First-principles data

* Hf2ZrN4 (space group C2/m, #12): GGA-PBEsol (remark: doubtful) ⟨ε_∞⟩ 10.45, directionally averaged long-wavelength refractive index 3.232
* NaAsS2 (space group Cc, #9): LDA (remark: doubtful) ⟨ε_∞⟩ 7.394, directionally averaged long-wavelength refractive index 2.719
* Sn3Pb5O12 (space group P1), +1% biaxial strain in the (001) plane, other dimensions held: GGA-PBEsol (remark: doubtful) ⟨ε_∞⟩ 7.372, directionally averaged long-wavelength refractive index 2.715
* CdGeBr6 (space group R-3): r²SCAN (remark: doubtful) ⟨ε_∞⟩ 5.532, directionally averaged long-wavelength refractive index 2.352
* B8P3As4Sb (space group Pm, #6): r2SCAN+D3(BJ)-ATM (remark: doubtful) ⟨ε_∞⟩ 9.402, directionally averaged long-wavelength refractive index 3.066
* Li2Ca2Br3Cl3 (space group P1): r2SCAN+D3(BJ)-ATM ⟨ε_∞⟩ 2.883, directionally averaged long-wavelength refractive index 1.698
* CsYIn2I4Br2 (space group P1, #1), uniaxially strained by -1% along [001]: r²SCAN (remark: doubtful: this method may have relaxed the cell to another structure than the given one) ⟨ε_∞⟩ 3.854
* RbAuSeSO8 (space group P1, #1): GGA-PBEsol ⟨ε_∞⟩ 3.244, directionally averaged long-wavelength refractive index 1.801
* CdAlAsSe (space group R3m, #160): GGA-PBEsol (remark: doubtful) ⟨ε_∞⟩ 8.813, directionally averaged long-wavelength refractive index 2.969
* pyrite-type germanium dioxide: r2SCAN+D3(BJ)-ATM ⟨ε_∞⟩ 4.830, directionally averaged long-wavelength refractive index 2.198, signed birefringence (n_ε − n_ω) 0.000 [lab value: GeO2 (P42/mnm): electronic permittivity 4.4 (along c); GeO2 (hexagonal, P3121): size of the birefringence 0.04; GeO2 (quartz, P3121): refractive index 1.735]
* beta-TaNO, under biaxial strain of +2% in the (001) plane: r2SCAN+D3(BJ)-ATM ⟨ε_∞⟩ 7.890, directionally averaged long-wavelength refractive index 2.809
* SnSe2 (tin diselenide) (space group Fdd2, #43): GGA-PBEsol (remark: doubtful) ⟨ε_∞⟩ 8.393, directionally averaged long-wavelength refractive index 2.897 [lab value: SnSe2 (P-3m1): electronic permittivity 9.4 (along c, infrared reflectivity), refractive index 2.88 (along c)]